Calculations on La<sub>3</sub>Cu<sub>3</sub>BiSb<sub>3</sub> (space group No. 161) with DFT-HSE06 yield a calculated energy band gap of 0.5 eV.

Calculations on Ca<sub>3</sub>Fe<sub>5</sub>GaAs<sub>6</sub> (space group No. 1) with DFT-r2SCAN yield a shear modulus μ of 14 GPa and a Young modulus of 40 GPa.

With r²SCAN+rVV10, we obtain for BaSr<sub>2</sub>PbTe<sub>4</sub> (space group No. 25) a V/N of 38 A^3/atom.

With DFT-r2SCAN, we obtain for CeSbNTe<sub>2</sub> (space group No. 166) a magnetization M of 0.0 μB/atom.

Calculations on LuAuGe (space group No. 216) with DFT-r2SCAN yield an E<sub>form</sub> of -0.8 eV atom⁻¹.

Calculations on ZnTeO3 (space group Pbca) with DFT-HSE06 yield a calculated direct gap E<sub>g</sub>^dir of 4.87 eV.

Calculations on MgBi<sub>2</sub> (space group No. 58) with r²SCAN, intrinsic part, bands filled at 300 K yield a spin-Hall conductivity (SHC) at the r²SCAN level of 442 ħ/e S/cm and a r²SCAN intrinsic SHC for a spin current polarized along its flow direction of 374 ħ/e S/cm.

Calculations on BaRu<sub>2</sub>O<sub>6</sub> (space group No. 162) with derived from displacements and Berry phases for the dielectric response (r²SCAN) yield a lowest polar phonon frequency of 92 cm-1.

With DFT-HSE06, we obtain for KCuAl<sub>2</sub>Te<sub>4</sub> (space group No. 142) a calculated direct gap E<sub>g</sub>^dir of 2.67 eV.

Calculations on Ac<sub>2</sub>Ge<sub>2</sub>O<sub>7</sub> (space group No. 14) with DFT-r2SCAN yield a D<sub>calc</sub> of 7.25 g/cm³, a ΔE vs. competing phases of -28 meV per atom and a crystal binding energy relative to isolated atoms of 5.98 eV atom⁻¹.

Calculations on Be<sub>4</sub>VS<sub>5</sub> (space group No. 156) (temperature: 300, grain: 20) with Boltzmann equation in r²SCAN+rVV10 yield a ⟨Γ/ω⟩ (phonon BTE, r2SCAN, 300 K) of 0.59 % and a coherence fraction κ<sub>C</sub>/(κ<sub>P</sub> + κ<sub>C</sub>) at 300 K from r2SCAN BTE calculations of 0.73 %.

Calculations on Hf3Al3C5 (space group R3m) (spin-orbit: if heavy) with the Boltzmann equation for a metal (on r²SCAN's electron-phonon coupling, with PBEsol's spin-orbit correction) yield an intrinsic (phonon-limited) resistivity ρ<sub>e</sub>-ph at T = 300 K (r²SCAN plus SOC correction, if any) of 21.94 uOhm cm, a ρ<sub>ph</sub>(300 K) along the most conductive axis of 15.05 uOhm cm, an electrical resistivity anisotropy ratio (max/min) of 17.27, an electron mean free path λ at 300 K (r2SCAN, with any SOC correction) of 15.4 nm, a Drude relaxation time at 300 K (r2SCAN, with any spin-orbit correction) of 18.0 fs and an electrical resistivity of a square nanowire 8 nm wide at 300 K (r2SCAN, with any SOC correction) of 34.1 uOhm cm.

Calculations on Sc<sub>2</sub>Mg<sub>3</sub>Ga<sub>2</sub>B<sub>8</sub> (space group No. 164) with DFT-r2SCAN yield a V/N of 12 A^3/atom.

With DFT-r2SCAN, we obtain for Be<sub>3</sub>Nb<sub>2</sub>N<sub>4</sub> (space group No. 164) an E<sub>form</sub> of -1.2 eV atom⁻¹.

With r²SCAN+rVV10, we obtain for the (10-17) surface of Ge<sub>3</sub>Sb<sub>4</sub>Te<sub>3</sub> (space group No. 160) a surface energy γ of 0.5 J m⁻².

With r²SCAN+rVV10, we obtain for Na<sub>4</sub>ZnP<sub>2</sub> (space group No. 166) a D<sub>calc</sub> of 2.12 g/cm³, a ΔE vs. competing phases of 19 meV per atom and a crystal binding energy relative to isolated atoms of 2.39 eV atom⁻¹.

Calculations on ScNb<sub>2</sub>B<sub>6</sub> (space group No. 191) with DFT-r2SCAN yield a r2SCAN square-wire resistivity ρ (w = 8 nm, T = 300 K) of 20.0 uOhm cm.

With DFT-r2SCAN, we obtain for Fe<sub>3</sub>Co<sub>9</sub>Si<sub>4</sub> (space group No. 65) a largest atom-resolved magnetic moment of 3.03 Bohr magnetons, a magnetization of 1.41 T, an absolute DOS spin polarization at E<sub>F</sub> of 99 % and an energy advantage of parallel spin alignment over the best alternative arrangement of 81 meV per magnetic atom.

With DFT-r2SCAN, we obtain for the (110) surface of Pb2FeRuO6 (space group I4mm) an ionisation energy of 5.0 eV.

Calculations on ordered Ga<sub>1.25</sub>Al<sub>1.75</sub>O<sub>4</sub> (space group No. 194) with DFT-HSE06 yield a calculated energy band gap of 4.0 eV.

Calculations on Ti<sub>5</sub>C<sub>4</sub>H (space group No. 12) with DFT-r2SCAN yield an E<sub>form</sub> of -1.0 eV atom⁻¹.

Calculations on Zr<sub>5</sub>Ir<sub>3</sub>B (space group No. 193) with DFT-PBEsol yield an E<sub>form</sub> of -0.7 eV atom⁻¹.

Calculations on ZrVO<sub>3</sub> (space group No. 161) with r²SCAN+U yield a calculated Kane energy at the minimum direct band gap of 0.10 eV, a calculated offset of the absorption edge above E<sub>g</sub> of 0.16 eV, a birefringence at a wavelength of 589 nm of 0.224 and a 589 nm refractive index of 2.96.

Calculations on SiSe<sub>2</sub> (space group No. 164) with HSE06+D3 yield a V/N of 20 A^3/atom. Measurements on SiSe2 (Ibam) find a volume of 28.25 Å³/atom (diffraction).

With DFT-HSE06, we obtain for SOF<sub>2</sub> (space group No. 19) a calculated energy band gap of 6.7 eV.

Calculations on AgBi<sub>3</sub> (space group No. 166) with r²SCAN+rVV10 yield a shear modulus μ of 18 GPa and a Young modulus of 49 GPa.

Calculations on MgPa<sub>2</sub>O<sub>6</sub> (space group No. 15) with DFT-HSE06 yield a calculated energy band gap of 4.8 eV.

Calculations on BiCu4Ti2TaO12 (space group P1) with r²SCAN+U yield a V/N of 11 A^3/atom.

Calculations on Zr<sub>3</sub>SnO<sub>8</sub> (space group No. 115) with DFT-r2SCAN yield an average electron effective mass of 0.61 mₑ.

With DFT-r2SCAN, we obtain for CsHgAlTe3 (space group P21/c) a D<sub>calc</sub> of 4.93 g/cm³ and a crystal binding energy relative to isolated atoms of 2.63 eV atom⁻¹.

Calculations on TaNiB (space group No. 62) with r²SCAN, with independent particles yield a k<sub>film</sub>(365 nm) of 2.59 and a film RI at 365 nm of 3.01.

Calculations on TlTaW<sub>2</sub>Se<sub>6</sub> (space group No. 189) with r²SCAN+rVV10 yield a calculated direct gap E<sub>g</sub>^dir of 1.26 eV.